In the lab, WB2 (P6/mmm) shows a volume of 8.03 Å³/atom (diffraction). According to r²SCAN, tungsten diboride (WB2) (#166) has a volume of 9.5 Å³/atom.